Calculated properties

When 2H-MoTe2 (P63/mmc) is calculated with PBEsol on HSE06 bands with spin–orbit coupling (remark: doubtful), the mean mobility of electrons over crystal directions at 300 K is 148.3 cm2/V·s, the c-axis electron mobility μn (300 K) is 156.4 cm2/V·s and the electron mobility parallel to the applied stress at 300 K is 156.4 cm2/V·s.

When ScGa2AlN4 (Amm2) (+1.5% uniaxial strain along [100]) is calculated with PBEsol on HSE06 bands with spin–orbit coupling, the mean mobility of electrons over crystal directions at 300 K is 1059 cm2/V·s, the electron mobility parallel to the applied stress at 300 K is 1182 cm2/V·s, the mean transverse electron mobility (⊥ to the loading axis, 300 K) is 997.2 cm2/V·s, the directionally averaged hole mobility at 300 K is 34.61 cm2/V·s, the μp (∥ stress, 300 K) is 12.56 cm2/V·s and the average hole mobility perpendicular to the stress at 300 K is 45.64 cm2/V·s.

When rhombohedral GaAlN2 (R3m, No. 160) (+1% [11-20] uniaxial strain) is calculated with PBEsol on HSE06 bands with spin–orbit coupling (remark: doubtful: the differences between the cells may be largely numerical noise or rounding), the mean mobility of electrons over crystal directions at 300 K is 1460 cm2/V·s and the electron mobility parallel to the applied stress at 300 K is 1555 cm2/V·s. As measured, Al0.5Ga0.5N (alloy, P63mc) has an electron mobility of 33.6 cm²/(V s) (film, doped, 1.4e+18 carriers per cm³, 295 K, Hall mobility, van der Pauw Hall effect).

We ran PBEsol on HSE06 bands with spin–orbit coupling on sphalerite zinc telluride and found that its mean mobility of electrons over crystal directions at 300 K is 1233 cm2/V·s and its directionally averaged hole mobility at 300 K is 143.3 cm2/V·s. In the lab, it shows an electron mobility of 330 cm²/(V s) (zincblende) and a hole mobility of 0.01 m²/(V s) (300 K, p-type).

When trigonal Al3PSb2 (P3m1, No. 156) is calculated with PBEsol on HSE06 bands with spin–orbit coupling, the mean mobility of electrons over crystal directions at 300 K is 1405 cm2/V·s, the basal-plane electron mobility at 300 K is 1565 cm2/V·s, the c-axis electron mobility μn (300 K) is 1085 cm2/V·s, the directionally averaged hole mobility at 300 K is 723.0 cm2/V·s, the hole mobility in the ab plane at 300 K is 1004 cm2/V·s and the c-axis μp at 300 K is 160.3 cm2/V·s.

We ran PBEsol on HSE06 bands with spin–orbit coupling on orthorhombic AlB2N3 (Imm2, No. 44) and found that its mean mobility of electrons over crystal directions at 300 K is 712.0 cm2/V·s, its μn (∥ strain plane, avg., 300 K) is 734.9 cm2/V·s, its electron drift mobility at 300 K, perpendicular to the strain plane is 666.3 cm2/V·s, its directionally averaged hole mobility at 300 K is 170.3 cm2/V·s, its μp (∥ strained plane, avg., 300 K) is 243.4 cm2/V·s and its out-of-plane hole mobility at 300 K (normal to the strain plane) is 24.09 cm2/V·s.

When trigonal KIrS2 (P-3m1, No. 164) is calculated with PBEsol on HSE06 bands with spin–orbit coupling, the mean mobility of electrons over crystal directions at 300 K is 102.3 cm2/V·s, the basal-plane electron mobility at 300 K is 127.4 cm2/V·s, the c-axis electron mobility μn (300 K) is 52.07 cm2/V·s, the directionally averaged hole mobility at 300 K is 22.43 cm2/V·s, the hole mobility in the ab plane at 300 K is 26.43 cm2/V·s and the c-axis μp at 300 K is 14.44 cm2/V·s.

When tetragonal SnGeO4 (I-4m2, No. 119) (-0.8% isotropic strain within the (001) plane) is calculated with PBEsol on HSE06 bands with spin–orbit coupling, the mean mobility of electrons over crystal directions at 300 K is 278.3 cm2/V·s, the μn (∥ strain plane, avg., 300 K) is 264.5 cm2/V·s and the electron drift mobility at 300 K, perpendicular to the strain plane is 306.0 cm2/V·s.

We ran PBEsol on HSE06 bands with spin–orbit coupling on tetragonal Sc3InN4 (I4/mmm, No. 139) (P = 1.5 GPa) and found that its mean mobility of electrons over crystal directions at 300 K is 411.5 cm2/V·s, its basal-plane electron mobility at 300 K is 577.4 cm2/V·s, its c-axis electron mobility μn (300 K) is 79.57 cm2/V·s, its directionally averaged hole mobility at 300 K is 158.3 cm2/V·s, its hole mobility in the ab plane at 300 K is 236.8 cm2/V·s and its c-axis μp at 300 K is 1.447 cm2/V·s.

When trigonal ScGaN2 (P3m1, No. 156) is calculated with PBEsol on HSE06 bands with spin–orbit coupling (remark: doubtful: the result may have an error that comes from the set-up or the analysis), the mean mobility of electrons over crystal directions at 300 K is 751.7 cm2/V·s, the basal-plane electron mobility at 300 K is 908.0 cm2/V·s, the c-axis electron mobility μn (300 K) is 438.9 cm2/V·s, the electron mobility parallel to the applied stress at 300 K is 908.0 cm2/V·s and the mean transverse electron mobility (⊥ to the loading axis, 300 K) is 673.5 cm2/V·s.

When orthorhombic RuGa2 (Fddd, No. 70) (P = 3 GPa) is calculated with PBEsol on HSE06 bands with spin–orbit coupling, the mean mobility of electrons over crystal directions at 300 K is 14.64 cm2/V·s and the directionally averaged hole mobility at 300 K is 712.1 cm2/V·s. As measured, RuGa2 (Fddd) has a hole mobility of 129 cm²/(V s) (polycrystal, 95% dense, 1.1e+18 carriers per cm³, 300 K, Hall mobility, Hall effect).

We ran PBEsol on HSE06 bands with spin–orbit coupling on tetragonal Y2ScInN4 (I4/mmm, No. 139) (P = 9 GPa) and found that its mean mobility of electrons over crystal directions at 300 K is 318.9 cm2/V·s, its basal-plane electron mobility at 300 K is 414.5 cm2/V·s, its c-axis electron mobility μn (300 K) is 127.9 cm2/V·s, its directionally averaged hole mobility at 300 K is 110.5 cm2/V·s, its hole mobility in the ab plane at 300 K is 157.5 cm2/V·s and its c-axis μp at 300 K is 16.60 cm2/V·s.

We ran PBEsol on HSE06 bands with spin–orbit coupling on cubic TiOsIrAl (F-43m, No. 216) and found that its mean mobility of electrons over crystal directions at 300 K is 322.0 cm2/V·s.

When rock-salt magnesium selenide is calculated with PBEsol on HSE06 bands with spin–orbit coupling, the mean mobility of electrons over crystal directions at 300 K is 140.8 cm2/V·s, the electron mobility parallel to the applied stress at 300 K is 140.8 cm2/V·s, the mean transverse electron mobility (⊥ to the loading axis, 300 K) is 140.8 cm2/V·s, the directionally averaged hole mobility at 300 K is 22.79 cm2/V·s, the μp (∥ stress, 300 K) is 22.79 cm2/V·s and the average hole mobility perpendicular to the stress at 300 K is 22.79 cm2/V·s.

When hexagonal MoN2 (molybdenum dinitride) (P-6m2, No. 187) (+2.25% isotropic strain within the (0001) plane) is calculated with PBEsol on HSE06 bands with spin–orbit coupling, the mean mobility of electrons over crystal directions at 300 K is 899.2 cm2/V·s, the μn (∥ strain plane, avg., 300 K) is 1083 cm2/V·s, the electron drift mobility at 300 K, perpendicular to the strain plane is 531.8 cm2/V·s, the directionally averaged hole mobility at 300 K is 2263 cm2/V·s, the μp (∥ strained plane, avg., 300 K) is 1567 cm2/V·s and the out-of-plane hole mobility at 300 K (normal to the strain plane) is 3655 cm2/V·s.

We ran PBEsol on HSE06 bands with spin–orbit coupling on zinc-blende boron monophosphide (+1% [110] uniaxial strain) and found that its mean mobility of electrons over crystal directions at 300 K is 1709 cm2/V·s, its electron mobility parallel to the applied stress at 300 K is 2710 cm2/V·s, its mean transverse electron mobility (⊥ to the loading axis, 300 K) is 1208 cm2/V·s, its directionally averaged hole mobility at 300 K is 1572 cm2/V·s, its μp (∥ stress, 300 K) is 1318 cm2/V·s and its average hole mobility perpendicular to the stress at 300 K is 1700 cm2/V·s. When BP (F-43m) is measured, the hole mobility is 500 cm²/(V s) (1e+18 carriers per cm³, 295 K). When unstrained BP (F-43m) is measured, the electron mobility is 40 cm²/(V s) (300 K).

When ScInAlN3 (P3m1) (-1% biaxial strain in the (0001) plane) is calculated with PBEsol on HSE06 bands with spin–orbit coupling, the mean mobility of electrons over crystal directions at 300 K is 204.0 cm2/V·s, the μn (∥ strain plane, avg., 300 K) is 211.7 cm2/V·s, the electron drift mobility at 300 K, perpendicular to the strain plane is 188.7 cm2/V·s, the directionally averaged hole mobility at 300 K is 66.20 cm2/V·s, the μp (∥ strained plane, avg., 300 K) is 57.14 cm2/V·s and the out-of-plane hole mobility at 300 K (normal to the strain plane) is 84.33 cm2/V·s.

When cubic LiHfPtAl (F-43m, No. 216) is calculated with PBEsol on HSE06 bands with spin–orbit coupling, the mean mobility of electrons over crystal directions at 300 K is 23.12 cm2/V·s and the directionally averaged hole mobility at 300 K is 45.29 cm2/V·s.

We ran PBEsol on HSE06 bands with spin–orbit coupling on tetragonal Be2SSe (P-4m2, No. 115) (-0.8% [110] uniaxial strain) and found that its mean mobility of electrons over crystal directions at 300 K is 648.4 cm2/V·s, its electron mobility parallel to the applied stress at 300 K is 518.0 cm2/V·s, its mean transverse electron mobility (⊥ to the loading axis, 300 K) is 713.6 cm2/V·s, its directionally averaged hole mobility at 300 K is 268.5 cm2/V·s, its μp (∥ stress, 300 K) is 294.7 cm2/V·s and its average hole mobility perpendicular to the stress at 300 K is 255.5 cm2/V·s.

We ran PBEsol on HSE06 bands with spin–orbit coupling on orthorhombic In2S3 (diindium trisulfide) (Imm2, No. 44) and found that its mean mobility of electrons over crystal directions at 300 K is 165.7 cm2/V·s, its electron mobility parallel to the applied stress at 300 K is 142.8 cm2/V·s and its mean transverse electron mobility (⊥ to the loading axis, 300 K) is 177.1 cm2/V·s. In experiments on In2S3 (β, I41/amd), the electron mobility is 17.6 cm²/(V s) (298 K, n-type, highest reported value).

When LiYSSe (R3m) is calculated with PBEsol on HSE06 bands with spin–orbit coupling, the mean mobility of electrons over crystal directions at 300 K is 51.49 cm2/V·s, the basal-plane electron mobility at 300 K is 54.04 cm2/V·s and the c-axis electron mobility μn (300 K) is 46.40 cm2/V·s.

When cubic boron monoarsenide (F-43m, No. 216) (+1.6% [110] uniaxial strain) is calculated with PBEsol on HSE06 bands with spin–orbit coupling, the mean mobility of electrons over crystal directions at 300 K is 1696 cm2/V·s, the electron mobility parallel to the applied stress at 300 K is 2729 cm2/V·s, the mean transverse electron mobility (⊥ to the loading axis, 300 K) is 1179 cm2/V·s, the directionally averaged hole mobility at 300 K is 4507 cm2/V·s, the μp (∥ stress, 300 K) is 3748 cm2/V·s and the average hole mobility perpendicular to the stress at 300 K is 4887 cm2/V·s.

When wurtzite cadmium monosulfide (P6_3mc, No. 186) (+0.5% [1-100] uniaxial strain) is calculated with PBEsol on HSE06 bands with spin–orbit coupling, the mean mobility of electrons over crystal directions at 300 K is 387.2 cm2/V·s, the electron mobility parallel to the applied stress at 300 K is 395.9 cm2/V·s, the mean transverse electron mobility (⊥ to the loading axis, 300 K) is 382.9 cm2/V·s, the directionally averaged hole mobility at 300 K is 24.90 cm2/V·s, the μp (∥ stress, 300 K) is 22.90 cm2/V·s and the average hole mobility perpendicular to the stress at 300 K is 25.90 cm2/V·s. Experiment gives unstrained CdS (P63mc) an electron mobility of 250 cm²/(V s) (295 K) and a hole mobility of 0.005 m²/(V s) (300 K, pure).

When rhombohedral TiSiC2 (R3m, No. 160) (+0.5% [0001] uniaxial strain) is calculated with PBEsol on HSE06 bands with spin–orbit coupling (remark: doubtful), the mean mobility of electrons over crystal directions at 300 K is 78.49 cm2/V·s, the electron mobility parallel to the applied stress at 300 K is 65.65 cm2/V·s and the mean transverse electron mobility (⊥ to the loading axis, 300 K) is 84.91 cm2/V·s.

We ran PBEsol on HSE06 bands with spin–orbit coupling on hexagonal ZnMoN2 (P6_3/mmc, No. 194) (+0.5% isotropic strain within the (0001) plane) and found that its mean mobility of electrons over crystal directions at 300 K is 88.03 cm2/V·s, its μn (∥ strain plane, avg., 300 K) is 80.15 cm2/V·s, its electron drift mobility at 300 K, perpendicular to the strain plane is 103.8 cm2/V·s, its directionally averaged hole mobility at 300 K is 70.72 cm2/V·s, its μp (∥ strained plane, avg., 300 K) is 73.12 cm2/V·s and its out-of-plane hole mobility at 300 K (normal to the strain plane) is 65.93 cm2/V·s.

We ran PBEsol on HSE06 bands with spin–orbit coupling on rhombohedral BaCaS2 (R-3m, No. 166) and found that its mean mobility of electrons over crystal directions at 300 K is 49.22 cm2/V·s, its basal-plane electron mobility at 300 K is 49.43 cm2/V·s and its c-axis electron mobility μn (300 K) is 48.81 cm2/V·s.

We ran PBEsol on HSE06 bands with spin–orbit coupling on LiHf2N3 (P-3m1) and found that its mean mobility of electrons over crystal directions at 300 K is 86.70 cm2/V·s, its basal-plane electron mobility at 300 K is 87.13 cm2/V·s, its c-axis electron mobility μn (300 K) is 85.84 cm2/V·s, its directionally averaged hole mobility at 300 K is 52.12 cm2/V·s, its hole mobility in the ab plane at 300 K is 58.58 cm2/V·s and its c-axis μp at 300 K is 39.19 cm2/V·s.

We ran PBEsol on HSE06 bands with spin–orbit coupling on trigonal SrMg2Sb2 (P-3m1, No. 164) and found that its mean mobility of electrons over crystal directions at 300 K is 118.0 cm2/V·s, its basal-plane electron mobility at 300 K is 154.3 cm2/V·s, its c-axis electron mobility μn (300 K) is 45.25 cm2/V·s, its directionally averaged hole mobility at 300 K is 138.1 cm2/V·s, its hole mobility in the ab plane at 300 K is 143.5 cm2/V·s and its c-axis μp at 300 K is 127.3 cm2/V·s.

We ran PBEsol on HSE06 bands with spin–orbit coupling on cubic Sr2AuP (Fm-3m, No. 225) and found that its mean mobility of electrons over crystal directions at 300 K is 378.6 cm2/V·s and its directionally averaged hole mobility at 300 K is 318.0 cm2/V·s.

When rhombohedral GeSi3 (R3m, No. 160) (+0.8% isotropic strain within the (0001) plane) is calculated with PBEsol on HSE06 bands with spin–orbit coupling, the mean mobility of electrons over crystal directions at 300 K is 1070 cm2/V·s, the μn (∥ strain plane, avg., 300 K) is 1132 cm2/V·s and the electron drift mobility at 300 K, perpendicular to the strain plane is 947.7 cm2/V·s.

When trigonal BeZn2S2Se (P3m1, No. 156) is calculated with PBEsol on HSE06 bands with spin–orbit coupling, the mean mobility of electrons over crystal directions at 300 K is 438.8 cm2/V·s, the basal-plane electron mobility at 300 K is 428.3 cm2/V·s, the c-axis electron mobility μn (300 K) is 459.8 cm2/V·s, the directionally averaged hole mobility at 300 K is 69.14 cm2/V·s, the hole mobility in the ab plane at 300 K is 100.3 cm2/V·s and the c-axis μp at 300 K is 6.873 cm2/V·s.

We ran PBEsol on HSE06 bands with spin–orbit coupling on rhombohedral ZnAlAsS (R3m, No. 160) (-1.2% isotropic strain within the (0001) plane) and found that its mean mobility of electrons over crystal directions at 300 K is 610.8 cm2/V·s, its μn (∥ strain plane, avg., 300 K) is 566.2 cm2/V·s, its electron drift mobility at 300 K, perpendicular to the strain plane is 699.9 cm2/V·s, its directionally averaged hole mobility at 300 K is 146.3 cm2/V·s, its μp (∥ strained plane, avg., 300 K) is 203.0 cm2/V·s and its out-of-plane hole mobility at 300 K (normal to the strain plane) is 32.83 cm2/V·s.